Calculated properties

Crystal & Space group & Case & Functional & Remark & Result & experimental value \\
\hline
ReSSe & P-6m2 & - & PBE+D3(BJ) & - & cell volume per atom 17.8 Å3/atom & - \\
HfMoN2 & P-3m1 & under uniaxial strain of +1.5% in the [1-100] direction & r²SCAN & - & mean density of states in a window of roughly ±0.2 eV centred on E_F 0.326 states/eV per atom & - \\
tetragonal LaVO4 & I41/amd & +1% biaxial strain in the (100) plane & r²SCAN & - & cell volume per atom 15.4 Å3/atom & unstrained LaVO4 (P21/c): volume 13.90 Å³/atom (293 K, diffraction) \\
ordered Sc0.875In0.125N & C2/m & under uniaxial strain of +1.5% in the [010] direction & GGA-PBE & - & cell volume per atom 11.8 Å3/atom & - \\
Ca3Pb & Pm-3m & - & LDA & doubtful & mean density of states in a window of roughly ±0.2 eV centred on E_F 0.303 states/eV per atom & - \\
LiSbO2 & R-3m & - & SevenNet-l3i5+D3(BJ) (machine-learned potential) & without LO-TO splitting & highest optical phonon frequency at Γ 461 cm⁻¹ & - \\
Mg4PBr5 & P-62m & cell parameters taken from Mg4PCl5 & GGA-PBE & - & calculated minimum direct band gap 2.796 eV & - \\
HfV4C3 & P63/mmc & -2% uniaxial strain along [0001] & GGA-PBEsol & - & cell volume per atom 10.8 Å3/atom & - \\
MgCo2O3 & P3m1 & P = 16 GPa & RPBE & - & largest single-site spin moment (m_max) 2.129 μ_B & - \\
PbGeAs2 & - & 2D slab, cell parameters taken from PbSiAs2 & PBE+D3(BJ) & doubtful & vacuum work function 3.74 eV & - \\
ordered InP0.5As0.5 & P-4m2 & under uniaxial strain of +2% in the [001] direction & r²SCAN & - & energy relative to the unstrained structure 1.895 meV per atom; longitudinal stress in uniaxial tension (+) or compression (−) 1.165 GPa & - \\
Al4P2AsSb & Pmm2 & at 6 GPa & LDA & doubtful: the gap is so narrow that the bands may be inverted & reciprocal of the direction-averaged inverse hole effective mass 0.355 m_e & - \\
MgSnS2 & - & 2D slab, uniaxially strained by +2% along a shortest lattice vector & GGA-PBE & - & effective mass of electrons 0.29 m_e & - \\
MgHfSi2O7 & C2 & -2.4% biaxial strain parallel to (010) & GGA-PBE & - & longest Hf bond length in the first coordination shell 2.133 Å; (010) out-of-plane strain 2.271 % & - \\
MgZn5O6 & R3 & -1% biaxial strain parallel to (0001) & GGA-PBE & - & cell volume per atom 12.2 Å3/atom & - \\
aluminum orthotantalate & P-4m2 & - & GGA-PBE & doubtful: it includes the strain energy of another functional's geometry & ΔH_f -2.84 eV atom⁻¹ & - \\
PbGe & P63mc & +1.5% (11-20) biaxial strain, out-of-plane dimension fixed & r²SCAN & - & mean density of states in a window of roughly ±0.2 eV centred on E_F 0.125 states/eV per atom; energy relative to the unstrained structure 3.893 meV per atom; average in-plane stress (tensile positive) 1.434 GPa & - \\
Si2CGe & P3m1 & at 2 GPa & GGA-PBEsol & - & calculated bandgap 0.00 eV & - \\
Mg3Hg3Se5S & Cm & +1.5% biaxial strain parallel to (001) & PET-OMat-S (machine-learned potential) & - & energy relative to the unstrained structure 3.115 meV per atom; average in-plane stress (tensile positive) 1.176 GPa & - \\
TiTa2Al9 & Fmmm & +1% biaxial strain parallel to (001) & r²SCAN & - & mean density of states in a window of roughly ±0.4 eV centred on E_F 0.250 states/eV per atom; energy relative to the unstrained structure 3.290 meV per atom; average in-plane stress (tensile positive) 3.314 GPa & - \\
YCu & Pm-3m & P = 1 GPa & GGA-PBEsol & - & mean density of states in a window of roughly ±0.2 eV centred on E_F 0.579 states/eV per atom; Fermi-surface average of v_F 5.875 10⁵ m/s; polarization-averaged intraband plasma energy 5.271 eV; (ρλ)_avg over directions 11.01 10⁻¹⁶ Ω m² & - \\
indium(II) sulfide & - & 2D slab & GGA-PBE & - & calculated bandgap 1.64 eV & - \\
ZrGeO4 & P-4m2 & - & GW (G0W0@PBEsol) & - & calculated bandgap 2.23 eV & - \\
CaCu2SnSe4 & I-4 & - & MACE-MPA-0 (machine-learned potential) & - & shear modulus (VRH average) 9.66 GPa; Young's modulus E in the Hill approximation 27.11 GPa; C11 57.27 GPa; C12 41.77 GPa; C13 42.08 GPa; C33 52.29 GPa & - \\
ordered Ge0.5Si2.5N4 & R-3m & P = 6 GPa & GGA-PBE & - & ΔV/V -2.033 % & - \\
Li5AgO2S & P4/mmm & +1.5% uniaxial strain along [100], other dimensions held & optB88-vdW & - & effective mass of electrons 0.94 m_e & - \\
TaW2Mo & Pmmm & - & EAM (force field) & without LO-TO splitting & highest optical phonon frequency at Γ 241 cm⁻¹ & - \\
Ca3Zn2CdS3Se3 & P31m & - & r²SCAN & - & calculated minimum direct band gap 2.050 eV & - \\
CoRuSi2 & P4mm & P = 3 GPa & GGA-PBE & - & mean density of states in a window of roughly ±0.2 eV centred on E_F 0.608 states/eV per atom; Fermi-surface average of v_F 2.758 10⁵ m/s & - \\
alpha′-Ag3In & Pm-3m & +1.5% (110) biaxial strain, out-of-plane dimension fixed & SevenNet-l3i5 (machine-learned potential) & - & lowest optical-branch frequency at the BZ center (negative for an imaginary mode) 60.93 cm⁻¹ & - \\
WMo5N6 & C2/m & under uniaxial strain of +1% in the [001] direction & GGA-PBEsol & - & mean density of states in a window of roughly ±0.4 eV centred on E_F 0.469 states/eV per atom; energy relative to the unstrained structure 2.041 meV per atom; longitudinal stress in uniaxial tension (+) or compression (−) 6.903 GPa & - \\
BaSrZrSnO6 & F-43m & - & HSE06@PBE & - & calculated bandgap 6.08 eV & - \\